First-principles data

[anisotropic Eliashberg theory in PBEsol] Li3Ga4 (space group P-4m2): critical temperature within the anisotropic Migdal–Eliashberg formalism = 0.0 K
[HSE06] RhSCl (space group Pmmn, orthorhombic): theoretical Eg^dir = 0.90 eV
[PBEsol] BaInSn4 (space group P6/mmm), wavelength: 800, thickness: 10: smallest principal plasma frequency ħω_p = 4.28 eV, ratio of the two largest principal plasma energies (smaller/larger) = 1, reflectance (800 nm) = 74 %, plasmonic quality factor −ε1/ε2 at 800 nm = 0.74, lightness in CIE L*a*b* colour space = 88, a* = 0.00
[r2SCAN+rVV10] Rb2Cd3 (space group P-3, trigonal): ρ_calc = 3.48 g cm⁻³, E_coh per atom = 1.14 eV per atom, density of states at the Fermi level = 0.441 per eV per atom
[PBEsol] ZrNb6 (space group I4/mmm, tetragonal): volume per atom = 18.1 A^3/atom
[r2SCAN+rVV10] BaAl4 (space group I4/mmm, tetragonal): volume per atom = 23.4 A^3/atom
[r2SCAN+rVV10] PbSn2Cl6 (space group P212121, orthorhombic): theoretical energy gap = 3.47 eV
[r2SCAN] LiScP2O7 (space group P21, monoclinic): volume per atom = 12.5 A^3/atom; vs observed: volume 12.46 Å³/atom (diffraction)
[derived from HSE06+D3 and from r2SCAN's bands fitted to HSE06's (with spin-orbit coupling)] SnSe2 (space group Pmc21, orthorhombic), temperature: 300, bands: hse06, carriers: electrons, doping: 19: theoretical band-gap energy (incl. SOC) = 1.37 eV; vs observed: SnSe2 (P-3m1): band gap 1.2 eV (300 K, optical absorption)
[r2SCAN] TaOsSb (space group Pnma): E_f = 0.21 eV per atom
[r2SCAN] K3CuMo2O8 (space group P21/c, monoclinic): ρ_calc = 3.52 g cm⁻³, energy above the convex hull of competing phases = 49 meV per atom, E_coh per atom = 4.91 eV per atom
[HSE06] MgSb2O4 (space group P21/c, monoclinic): theoretical Eg^dir = 3.43 eV
[r2SCAN] NaLi2Cu2P2 (space group P63mc, hexagonal): smallest principal plasma frequency ħω_p = 0.25 eV, total solar absorptance of a smooth, flat surface = 54 %, plasmonic quality factor −ε1/ε2 at 633 nm = 0.00, reflectance (633 nm) = 12 %, T_vis (daylight, 10 nm thick film) = 64 %, polarization-dependent reflectance difference (633 nm) = 18 points
[r2SCAN+rVV10] SrSnGeSe4 (space group Ama2, orthorhombic): net magnetic moment μ = 0.00 μ_B/atom
[r2SCAN, averaged at 300 K] CaIn2O4 (space group Cm, monoclinic): direction-averaged hole mass = 3.148 m_0
[r2SCAN+rVV10] Cs2AgCuI4 (space group P-4m2, tetragonal): ρ_calc = 5.17 g cm⁻³, energy above the convex hull of competing phases = 25 meV per atom, E_coh per atom = 2.83 eV per atom